## In₄AlP₄Sb (Imm2, No. 44), +1.5% [010] uniaxial strain, lateral dimensions fixed
OFR2 results
calculated energy gap: 0.36 eV

## In₅P₄Sb (Imm2, No. 44)
hybrid DFT (HSE06) results
calculated energy gap: 0.62 eV

## Hf₂NbAu (P4/mmm, No. 123)
WC results
calculated energy gap: 0.00 eV

## zinc-blende BP (F4̄3m, No. 216), biaxially strained by -2% in the (110) plane
hybrid DFT (HSE06) results
calculated energy gap: 1.74 eV
experiment: unstrained BP (F-43m): band gap 2.1 eV

## AuGaSn (F4̄3m, No. 216)
M06-SX results
calculated energy gap: 0.00 eV

## InGa₂N₃ (P3m1, No. 156), lattice parameters set to InAl₂N₃ values
PBEsol+D3(BJ)+SOC results
calculated energy gap: 0.64 eV

## TaCuGe2 (P4/mmm)
LDA+SOC results
calculated energy gap: 0.00 eV

## Mg₂SnSiN₄ (I4̄, No. 82)
hybrid DFT (HSE06) results
calculated energy gap: 3.40 eV

## V₂PdAsS₄ (P3̄m1, No. 164)
PBEsol+DMFT results
calculated energy gap: 0.00 eV

## Ga₃AlP₂Sb₂ (P3m1, No. 156), ε_[112̄0] = -2%, uniaxial
DFT-LDA results
calculated energy gap: 0.00 eV

## cubic ZnTe, -1.5% biaxial strain parallel to (001), zero out-of-plane strain
DD-RSH-CAM results
calculated energy gap: 2.76 eV
experiment: unstrained ZnTe (F-43m): band gap 2.3 eV (bulk)

## MgHg4S3Te2 (I-4m2)
DFT (PBEsol) results
calculated energy gap: 0.00 eV

## RbAuS (Cmcm, No. 63)
DFT-LDA results
calculated energy gap: 1.67 eV

## WMoSe₄ (R3m, No. 160)
TASK results
calculated energy gap: 1.14 eV
experiment: Mo0.5W0.5Se2 (monolayer, P63/mmc): optical gap 1.65 eV (monolayer, 12 K, photoluminescence)

## TiW₂Ga (P4/mmm, No. 123)
r2SCAN-L results
calculated energy gap: 0.00 eV

## Na₂BF₅ (I4₁/amd, No. 141)
evGW0@r2SCAN results
calculated energy gap: 11.96 eV